First-principles data

Q: What does DFT-HSE06 give for WNbC2 (Amm2) (remark: doubtful: it includes the strain energy of another functional's geometry)?
A: The heat of formation is -0.19 eV atom⁻¹.

Q: What does PET-OMat-S (machine-learned potential) give for Ti2CuGe (P4/mmm) (remark: without LO-TO splitting)?
A: The top zone-centre optical mode is 313 cm⁻¹.

Q: What does SOGGA11 give for MgPo (F-43m)?
A: The mean atomic volume is 39.4 Å^3/atom.

Q: What does DFT-HSE06 give for YZn3Cu2 (Cmmm)?
A: The calculated energy gap is 0.00 eV.

Q: What does MS-B86bl give for NiRh3Al8 (Pm-3m)?
A: The heat of formation is -0.62 eV atom⁻¹.

Q: What does DFT-PBEsol give for LuInB2O6 (R-3)?
A: The single-crystal elastic constant C13 is 113.0 GPa, the single-crystal elastic constant C33 is 179.3 GPa, the single-crystal elastic constant C44 is 70.18 GPa, the isotropic Poisson ratio (VRH) is 0.312, the v_L (polycrystal) is 6.374 km/s and the v_t (polycrystal) is 3.334 km/s.

Q: What does DFT-HSE06 give for La2NiC2 (I4/mmm) (remark: without LO-TO splitting)?
A: The top zone-centre optical mode is 685 cm⁻¹.

Q: What does DFT-r2SCAN give for HfV2C2 (R-3m)?
A: The heat of formation is -0.69 eV atom⁻¹.

Task: estimate the HSE12 result for Sr2CuS3 (Immm).
Answer: softest optical mode frequency at q = 0 (negative if unstable) 75.69 cm⁻¹

Q: What does DFT-r2SCAN give for Li2Al2Te3Se (C2)?
A: The hole conductivity effective mass (directional harmonic mean) is 0.523 mₑ, the maximum phonon frequency at Γ (simulation cell) is 356.7 cm⁻¹ and the mixing energy relative to LiAlSe2 and LiAlTe2 in the I-42d structure is 9.076 meV atom⁻¹.

Task: estimate the DFT-r2SCAN result for SnSi5 (P3m1).
Answer: softest optical mode frequency at q = 0 (negative if unstable) 72.20 cm⁻¹, mean κ_lat (T = 300 K) 49.29 W/(m K), κ_L perpendicular to c at 300 K 59.80 W/(m K), κ_L along the c axis at 300 K 28.27 W/(m K) and direction-averaged lattice contribution to the thermal conductivity at 300 K with every element isotopically pure 55.28 W/(m K)

Q: What does CAM-B3LYP give for Ca2AgAuO4 (C2/m)?
A: The mean atomic volume is 13.9 Å^3/atom.

Q: What does MS-PBEl give for Ca3Ga2O6 (I4/mmm) (at 9 GPa)?
A: The mean atomic volume is 11.9 Å^3/atom.

Task: estimate the HISS result for La2TiNbGe2 (P-4m2) (+2% biaxial strain in the (001) plane).
Answer: DOS within ~0.2 eV of E_F 0.513 states/eV per atom, strain energy per atom 10.51 meV atom⁻¹ and mean in-plane stress σ_∥ (positive = tensile) 3.249 GPa

Q: What does r²SCAN+D3(BJ) give for BaNb2O6 (C2/m) (remark: doubtful: it includes the strain energy of another functional's geometry)?
A: The heat of formation is -3.09 eV atom⁻¹.

Task: estimate the PET-OMAD-S (machine-learned potential) result for α-SnTe.
Answer: mean atomic volume 31.0 Å^3/atom
In experiments on SnTe (Fm-3m), the volume is 31.45 Å³/atom (diffraction).